First-principles data

compound  space group  system  method  remark  formation energy from the elements [eV atom⁻¹]  experimental value
Lu2O3  R-3c  -  revPBE+D3(BJ)  doubtful: it includes the strain energy of another functional's geometry  -3.68  Lu2O3 (cubic, Ia-3): formation enthalpy -1878.2 kJ/mol (298 K)
Si6C5Ge  P3m1  -  r2SCAN+rVV10  -  -0.10  -
PtCoFe2B2  Fmm2  -  MACE-MPA-0 (machine-learned potential)  -  -0.21  -
BiSbSe3  R3m  -  r2SCAN+D4  -  -0.36  -
β-Ge3N4  -  started as P63  DFT (PBEsol)  doubtful: it includes the strain energy of another functional's geometry  -0.20  Ge3N4 (phase not stated): formation enthalpy -15.1 kcal/mol (298 K)
Zr2FeAgF11  C2/m  -  PBE+U  -  -3.44  -
Ti2HfPb3O9  P4mm  -  SevenNet-0 (machine-learned potential)  -  -2.43  -
kieserite (MgH2SO5)  -  -  DFT (PBEsol)  -  -1.77  formation enthalpy -1613 kJ/mol (298.15 K, solution calorimetry)
VO2  Pnma  -  PW91  doubtful: it includes the strain energy of another functional's geometry  -2.38  V2O4 (P21/c): formation enthalpy -342 kcal/mol (298 K)
NbZrCN  R3m  -  PET-OMAD-S (machine-learned potential)  -  -1.25  -
Sn3Sr2BaO9  P-3m1  -  DFT (PBEsol)  doubtful: it includes the strain energy of another functional's geometry  -2.34  -
Ti2ScKO6  Amm2  -  SevenNet-l3i5 (machine-learned potential)  -  -2.89  -
SnMgO2  P4mm  -  MACE-MPA-0 (machine-learned potential)  doubtful: it includes the strain energy of another functional's geometry  -1.89  -
Sn2Na  Fd-3m  -  SevenNet-0 (machine-learned potential)  -  -0.04  Sn2Na (phase not stated): formation enthalpy -20 kcal/mol (298 K)
GeIn3SbSe7  P3m1  -  PET-OMat-S (machine-learned potential)  doubtful: it includes the strain energy of another functional's geometry  -0.39  -
TiTaMoAl9  Fmm2  -  MACE-MPA-0 (machine-learned potential)  -  -0.35  -